Simulation summary

PBEsol+D4 run on CaK2H3F (Immm) finished: volume = 18.7 Å³ per atom
mBEEF run on Ta2CaO6 (P4/mmm) finished: theoretical smallest direct gap = 3.134 eV
M06-SX run on Rb2AsCl5 (I4mm) finished: theoretical band gap = 4.40 eV
AM05 run on ordered Ba0.5Ca0.5WO4 (I-4) (remark: doubtful) finished: hole mass (harmonic mean over directions) = 2.463 m_e
N12 run on AlTaSi (P3212) finished: density of states within about 0.2 eV of the Fermi level = 0.439 states/eV per atom
PBEsol+DMFT run on hexagonal MoP, applied [11-20]–[0001] shear of +3.6% finished: theoretical band gap = 0.00 eV; vs expt.: unstrained MoP (P-6m2): band gap = 0 eV (a metal, no gap)
r²SCAN run on AlCuNiZr (F-43m), +1.5% (001) biaxial strain (remark: without LO-TO splitting) finished: highest zone-center phonon = 293 cm⁻¹
r²SCAN run on BaSnN2 (P4/nmm) finished: formation energy = -0.36 eV per atom
GAM run on Sn2InAgBa (Imm2) finished: density of states within about 0.2 eV of the Fermi level = 0.347 states/eV per atom
WC run on MoY2O2 (I4/mmm) (remark: not the ground state) finished: density of states within about 0.2 eV of the Fermi level = 0.386 states/eV per atom, largest spin moment on one atom = 2.842 μB
PBEsol run on Mo4TiTa (P-3m1) finished: density of states within about 0.2 eV of the Fermi level = 0.727 states/eV per atom, shear modulus (Hill average) = 78.35 GPa, Young's modulus (Hill average) = 211.6 GPa, elastic constant C11 = 351.4 GPa, elastic constant C12 = 168.1 GPa, elastic constant C13 = 201.4 GPa
r2SCAN+rVV10 run on r-BN (R3m), +2% uniaxial strain along [11-20] finished: energy relative to the unstrained cell = 9.207 meV/atom, uniaxial stress, positive in tension = 16.95 GPa
r²SCAN run on InAgMgTe3 (Cm) finished: volume = 34.1 Å³ per atom
PBEsol run on SnLiP (P63mc), with the lattice vectors of LiZnP (remark: doubtful) finished: density of states within about 0.2 eV of the Fermi level = 0.336 states/eV per atom
HSE06 run on Ir3CoSb4Te4 (R3) finished: lattice constant a = 8.996 Å, lattice constant c = 11.04 Å, density = 10.51 g/cm³, mean distance to the nearest neighbour = 2.608 Å, shortest distance from Te to its first shell of neighbours = 2.594 Å, longest distance from Te to its first shell of neighbours = 2.800 Å
LDA run on ZnCuAgSc (F-43m) finished: volume = 15.1 Å³ per atom